- WV2HfN2 (space group P4mm, #99): DFT (PBEsol) theoretical band gap 0.0 eV
- Ge2SSe (space group P21/m, #11), +1.5% uniaxial strain along [010], other dimensions held: DFT-LDA theoretical band gap 0.7 eV [expt.: unstrained Ge2SSe (alloy, Pnma): band gap 1.28 eV (optical absorption)]
- SnSi3C2Ge2 (space group Cm, #8), -0.5% biaxial strain in the (001) plane: DFT-LDA theoretical band gap 0.0 eV
- Al2YScN4 (space group P2/m, #10): HSE06 hybrid DFT theoretical band gap 1.8 eV
- CrNbN2 (space group P-6m2, #187): MS2 theoretical band gap 0.0 eV
- RuPd3 (space group Pm-3m, #221): DFT (PBEsol) theoretical band gap 0.0 eV
- Ga4CdZnO8 (space group F-43m, #216), at 10 GPa: DFT (PBE) theoretical band gap 2.4 eV
- In4Se3S (space group P3m1, #156): DFT-LDA theoretical band gap 0.3 eV
- PtTiSi (space group F-43m): DFT (PBEsol) theoretical band gap 0.0 eV
- LiAsF6 (space group R-3), on the lattice of LiPF6: HSE06@PBE theoretical band gap 7.9 eV
- H2MgO2 (space group C2/m), on the lattice of H2MnO2: PBE0 theoretical band gap 6.4 eV
- Cr2OSI2 (space group Pmm2), at 2 GPa: DFT-LDA theoretical band gap 0.0 eV
- cubic perovskite BiAlO3 (space group Pm-3m, #221), at 10 GPa: r2SCAN+SOC theoretical band gap 1.8 eV
- LuNbO4 (lutetium niobate) (space group P-4m2, #115), at 16 GPa: HSE06@PBE theoretical band gap 3.9 eV
- TlSe-type thallium indium ditelluride: HSE06@PBE theoretical band gap 0.6 eV [expt.: band gap 0.86 eV (indirect)]
- HfZrMoN3 (space group P3m1), -2.4% biaxial strain in the (0001) plane: DFT-LDA theoretical band gap 0.0 eV
- SnMgO2 (space group P4mm), at 2 GPa: DFT-LDA theoretical band gap 1.1 eV
- thortveitite-type indium germanate: HSE06@PBE theoretical band gap 3.4 eV [expt.: band gap 4.43 eV]
- 10H-ZnS (space group P63mc), +1.6% biaxial strain in the (0001) plane: TASK theoretical band gap 3.7 eV [expt.: unstrained ZnS (β, zincblende, F-43m): band gap 3.84 eV]
- B3PSb2 (space group P3m1, #156), +2% biaxial strain in the (0001) plane, other dimensions held: HSE06+D3(BJ) theoretical band gap 1.2 eV
- Ta2Mo2CN3 (space group P3m1, #156): DFT (PBE) theoretical band gap 0.0 eV
- face-centered cubic elemental silver, at 7.5 GPa: r2SCAN meta-GGA theoretical band gap 0.0 eV [expt.: Ag (Fm-3m) at ambient pressure: band gap 0 eV (a metal, no gap)]
- SiC (silicon carbide) (space group P63mc, #186), +0.5% biaxial strain in the (0001) plane: DFT (PBEsol) theoretical band gap 1.9 eV [expt.: unstrained SiC (phase not stated): band gap 2.86 eV (indirect)]
- ZnTe (zinc telluride) (space group P63mc, #186): PBE0 theoretical band gap 3.0 eV [expt.: ZnTe (sphalerite, F-43m): band gap 2.25 eV (at Γ)]